{"formula": "TiMgO3", "sg": "Cmcm, orthorhombic", "xc": "DFT (PBEsol)", "lowest zone-centre optic mode frequency (negative when imaginary) [1/cm]": -81.27, "direction-averaged optical dielectric constant": 5.752, "direction-averaged n(0)": 2.398, "lab value": "TiMgO3 (geikielite (hexagonal), R-3): refractive index = 2.19 (mean index)"}
{"formula": "ordered Mg0.25Cd0.75Te", "sg": "Pmm2, orthorhombic", "xc": "hybrid DFT (HSE06)", "theoretical energy gap [eV]": 1.9}
{"formula": "YFI2", "sg": "P63/mmc", "case": "-3% biaxial strain in the (11-20) plane", "xc": "HSE06+D3", "V/N [Å³ per atom]": 27}
{"formula": "In2Zn2FePdTi2", "sg": "P-4m2, tetragonal", "xc": "PBEsol+SOC", "net magnetic moment μ [μB per atom]": 0.1}
{"formula": "InPdMg4", "sg": "I422, tetragonal", "xc": "hybrid DFT (HSE06)", "V/N [Å³ per atom]": 21}
{"formula": "NaAsS2", "sg": "C2/c, monoclinic", "xc": "DFT (PBEsol)", "hole effective mass (harmonic mean over directions) [m₀]": 1.240, "G_Hill [GPa]": 15.29, "E_Hill [GPa]": 38.36, "Poisson's ratio from the Hill-averaged bulk and shear moduli": 0.254, "isotropic aggregate V_P [km/s]": 3.875}
{"formula": "FeCaOS", "sg": "Cmc2_1, orthorhombic", "xc": "r²SCAN+rVV10", "theoretical energy gap [eV]": 0.6, "lab value": "FeCaOS (polar hexagonal layered, CaZnOS type, P63mc): band gap = 1.43 eV (powder, diffuse reflectance UV-visible spectroscopy)"}
{"formula": "rock-salt LaO", "sg": "Fm-3m", "case": "+3% biaxial strain in the (001) plane, other dimensions held", "xc": "rVV10", "electronic DOS in a window of about ±0.2 eV centered on the Fermi energy [states/eV per atom]": 0.591, "average band velocity magnitude at E_F [10⁵ m/s]": 6.145, "E_strained − E_unstrained [meV atom⁻¹]": 26.56, "mean in-plane stress σ_∥ (positive = tensile) [GPa]": 7.625}
{"formula": "PbSnO3", "sg": "R3, rhombohedral", "xc": "DFT (PBEsol)", "static dielectric constant κ": 12, "lab value": "PbSnO3 (phase not stated): static permittivity = 12 (ceramic, 293 K, at 1 MHz, high dielectric loss)"}
{"formula": "ZnYCsSe3", "sg": "Cmcm, orthorhombic", "xc": "vdW-DF3-opt2", "E_f [eV/atom]": -1.5}
{"formula": "Al3YO6", "sg": "R3, rhombohedral", "case": "uniaxial strain ∥ [0001]: +1.5%", "xc": "DFT (PBEsol)", "lowest zone-centre optic mode frequency (negative when imaginary) [1/cm]": 164.6, "direction-averaged optical dielectric constant": 3.756, "direction-averaged n(0)": 1.938, "Δn (n_e − n_o)": -0.033}
{"formula": "V2WTaC4", "sg": "P3m1, trigonal", "xc": "PET-OMat-S (machine-learned potential)", "lowest zone-centre optic mode frequency (negative when imaginary) [1/cm]": 101.0}